First-principles data

Crystal	Space group	Case	Theory	V/N [Å^3/atom]	experiment
ordered Cs0.5Rb0.5Cl	P4/mmm	-	PBEsol	32	-
SnZnO2	Pm	pressurized to 2 GPa	PBE+D3(BJ)	14	-
Ta2Nb2CN3	Cm	-1.5% [100] uniaxial strain	r2SCAN	11	-
Na3LiNb4O12	C2	(001) biaxial strain, ε = -1.5%	PBEsol	13	-
Bi5SbSe4Te5	P3m1	-	PBE+D3(BJ)	31	-
MgCd3Cu2O6	P3m1	-	PBEsol	13	-
In2AlAs2Sb	P3m1	pressurized to 4 GPa	PBE	28	-
scandium(III) oxide	R-3c	-	LDA	11	Sc2O3 (Ia-3): volume = 11.80 Å³/atom (diffraction)
Pd2PSb2Br	P2_1	-	PBEsol	21	-
LaYSc2O6	Pm	at 3 GPa	SevenNet-l3i5 (machine-learned potential)	14	-
AgCuO4	Amm2	pressurized to 2.5 GPa	PBE	11	-
Ag3In4	I4/mmm	-0.75% [001] uniaxial strain	PBEsol	21	-
Gd2InGe2	P4/mbm	-	PBE+U	24	volume = 22.78 Å³/atom (120 K, diffraction)
ordered Sn0.25Si0.75	C2/m	-	PBEsol	23	-
RuCoNiSi6	P3m1	(10-10) biaxial strain, ε = +1.5%	PET-OMat-S (machine-learned potential)	14	-
TaNb5N6	C2/m	(001) biaxial strain, ε = +2%	PET-MAD-S 1.6 (machine-learned potential)	11	-